DFT results

1. Cd2SnS2Te (P-3m1), on the lattice of Pb2SnS2Te: r²SCAN mean distance to the nearest neighbour 3.004 Å, mean distance from the Cd site to its 6 nearest neighbours 3.047 Å
2. C7H6N4Te3 (P-1): rVV10 shear modulus (Hill average) 4.12 GPa, Young's modulus (Hill average) 11.11 GPa, Poisson's ratio (Hill average) 0.350
3. Sr6TaSe8 (Fm-3m): SevenNet-0 (machine-learned potential) bulk modulus 32 GPa
4. C4F4S3 (P-1): rVV10 shear modulus (Hill average) 4.22 GPa, Young's modulus (Hill average) 11.33 GPa, Poisson's ratio (Hill average) 0.342
5. beta-molybdenum digermanide: PBEsol+DMFT largest lasting moment of a d shell in the paramagnet 0.037 μB, largest instantaneous moment of a d shell 1.712 μB, mass enhancement of the quasiparticles 1.069
6. C2N2S2Se (Pnma): N12 electron effective mass 0.82 m_e
7. ZnCrSi4O10 (P4/ncc): PBEsol+DMFT largest lasting moment of a d shell in the paramagnet 3.917 μB, largest instantaneous moment of a d shell 3.969 μB
8. intermetallic Au6In2Bi (C2/m): HSE volume 20.2 Å³/atom
9. Hf4NbS8Te2 (P3m1), +2% uniaxial strain along [11-20]: r²SCAN+rVV10 mean transverse strain -0.386 %
10. intermetallic AgCoNi2 (Imm2): r²SCAN calculated band gap 0.00 eV
11. lead tin magnesium telluride PbSnMgTe3 (Imm2), +3% biaxial strain in the (100) plane: GGA-PBEsol energy relative to the unstrained cell 13.79 meV/atom, mean in-plane stress, positive in tension 2.331 GPa
12. C4Cl3CoO4Si (R3), at 4.5 GPa: PBEsol0 calculated band gap 5.99 eV
13. In3NAsSb (Cm), Cm order with 67% unlike pairs: r²SCAN calculated band gap 0.00 eV
14. CaTi2O4-type iron(II,III) oxide, at 10 GPa: r²SCAN (remark: not the ground state) longest distance from Fe to its first shell of neighbours 2.116 Å, change in volume -4.139 %
15. lutetium silver oxide LuAgO2 (P63/mmc), +2.25% shear strain between [0001] and [1-100]: mTASK calculated smallest direct gap 3.556 eV
16. intermetallic ZrTaRu2 (P4/mmm), +1.2% uniaxial strain along [100]: HSE volume 16.5 Å³/atom
17. AgSnGe2Te4 (P2/m): WC calculated band gap 0.00 eV
18. intermetallic TiZn2Al5 (C2/m): MACE-MPA-0 (machine-learned potential) (remark: doubtful) bulk modulus 89 GPa
19. Zn5S3Se2 (R3m), -2.25% uniaxial strain along [0001], other dimensions held: r²SCANh calculated smallest direct gap 2.814 eV
20. Si4AsN3O2 (Cc), P1 order with 31% unlike pairs: GGA-PBEsol bulk modulus 111 GPa
21. intermetallic CeIr3 (R-3m), +1.6% uniaxial strain along [11-20]: r²SCAN lattice constant c 26.37 Å, density 16.62 g/cm³, mean distance to the nearest neighbour 2.734 Å, shortest distance from Ir to its first shell of neighbours 2.633 Å, longest distance from Ir to its first shell of neighbours 3.522 Å, mean transverse strain -0.600 % [expt.: unstrained CeIr3 (rhombohedral PuNi3 type, R-3m): a = 5.295, c = 26.219 Å (hexagonal setting, diffraction)]
22. intermetallic Nb5Ru (P4/mmm), +1% biaxial strain in the (001) plane: GGA-PBEsol calculated band gap 0.00 eV
23. B2 TiRu (Pm-3m), -1.5% uniaxial strain along [111]: SCAN+rVV10 reflectance at 589 nm 59.00 %, refractive index at 589 nm 5.858, extinction coefficient at 589 nm 3.180, refractive index at 193 nm 0.907, extinction coefficient at 193 nm 2.958
24. Ge9C (I-4): OFR2 volume 20.0 Å³/atom